Computed values

With PBE0, we obtain for tetragonal Heusler Rh2FeSn a net magnetic moment μ of 1.06 Bohr magnetons per atom. When it is measured, the saturation moment per atom is 0.76 μB (tetragonally distorted Heusler, from low-field study). With hybrid DFT (HSE06), we obtain for cesium copper sulfide (CsCuS6) in P-1 (r2SCAN+rVV10 optimized structure) a calculated band gap of 1.88 eV. Experimentally, it has a band gap of 2.2 eV. With PBEsol, Reuss's bound at 300 K, on the crystal relaxed again in that, we obtain for calcium stannate in Pnma a bulk modulus K of 149 GPa. In the lab, CaSnO3 (Pnma) shows a bulk modulus of 163 GPa (GdFeO3-type perovskite, isothermal, from high-pressure compression). Calculations on α-yttrium trialuminide with MS2 yield a ΔEf of -0.45 eV per atom. When it is measured, the formation enthalpy is -185.6 kJ/mol (Calvet calorimetry). Calculations on orthorhombic germanium selenide (r2SCAN+rVV10 optimized structure) with diffusion Monte Carlo yield a cohesive energy of 3.40 eV per atom. When it is measured, the cohesive energy is 642 kJ/mol (heats of formation). With G0W0@r2SCAN, plus r2SCAN's shift by spin-orbit coupling, we obtain for cesium bismuth selenide (CsBi3Se5) in Pnma (r2SCAN+rVV10 optimized structure) a calculated smallest direct band-gap energy Eg,dir of 1.21 eV. With BEEF-vdW, we obtain for Y5Sn3 in P63/mcm a net magnetic moment μ of 0.00 Bohr magnetons per atom. With r2SCANh, we obtain for Ba2B10O17 in P-1 a ΔEf of -2.79 eV per atom. With B3LYP, we obtain for rocksalt nickel oxide an elastic constant C33 of 345 GPa, an elastic constant C44 of 94.1 GPa and an elastic constant C66 of 94.1 GPa. Measurements on NiO (Fm-3m) find a C44 of 105 GPa (NaCl-type, 296 K). With DFT-PBE, we obtain for delafossite PdCrO2 a cell parameter a of 2.928 angstrom and a unit-cell parameter c of 18.332 angstrom. Measurements on it find a = 2.923, c = 18.093 Å (delafossite, 300 K, hexagonal setting, synchrotron X-ray powder diffraction). With RPBE, we obtain for the Sc-Cu compound ScCu2 in I4/mmm a cell parameter a of 3.348 angstrom and a unit-cell parameter c of 8.472 angstrom. Calculations on D022 VAl3 in I4/mmm with DFT-PBEsol yield a ΔEf of -0.28 eV per atom. Measurements on it find a formation enthalpy of -111 kJ/mol, or -0.288 eV per atom (at 298 K, by calorimetry). With B3LYP, we obtain for Ba3V2O8 in R-3m a V/N of 16.5 Å3/atom. Experimentally, it has a volume of 15.79 Å³/atom (diffraction). Calculations on Na2Ti2Sb2O in I4/mmm with optB88-vdW yield a V/N of 20.3 Å3/atom. When it is measured, the volume is 20.40 Å³/atom (diffraction). With HSE06+D3, we obtain for OsO4 in C2/c a calculated smallest direct band-gap energy Eg,dir of 4.98 eV. With revPBE+D3, we obtain for K2Te in Fm-3m a ΔEf of -1.00 eV per atom. Calculations on barite-type potassium perchlorate with DFT-PBE yield a ΔEf of -0.64 eV per atom. Experiment gives KClO4 (Pnma) a formation enthalpy of -432.8 kJ/mol (298.15 K, evaluated thermochemical table). With B3LYP, we obtain for cubic boron arsenide a ΔEf of -0.04 eV per atom. With RPBE, we obtain for LiCaAlF6 in P-31c an elastic constant C33 of 94.2 GPa, an elastic constant C44 of 39.0 GPa and an elastic constant C66 of 32.9 GPa. With rVV10, we obtain for vacancy-ordered double perovskite cesium hexabromostannate in Fm-3m a V/N of 35.2 Å3/atom. Calculations on sodium trihydrogen selenite in P21/c (geometry optimized with r2SCAN) with hybrid DFT (HSE06) yield a calculated smallest direct band-gap energy Eg,dir of 5.96 eV. Measurements on it find an optical gap of 4.95 eV (α, single crystal, 293 K, optical absorption edge). Calculations on hcp Tm in P63/mmc with MS2 (remark: 4f moments left out) yield a spin magnetic moment of Tm of 0.00 Bohr magnetons. In experiments on it, the ordered moment is 7 μB (hexagonal, for Tm, neutron diffraction). Calculations on BaMn2P2 in I4/mmm with B3LYP yield a calculated band gap of 1.67 eV. With revPBE+D3, we obtain for zero-dimensional perovskite tetracesium lead hexabromide a cell parameter a of 13.881 angstrom and a unit-cell parameter c of 17.530 angstrom. Experimentally, Cs4PbBr6 (R-3c) has a = 13.719, c = 17.308 Å (trigonal zero-dimensional halide, powder, 298 K, hexagonal setting, synchrotron XRD).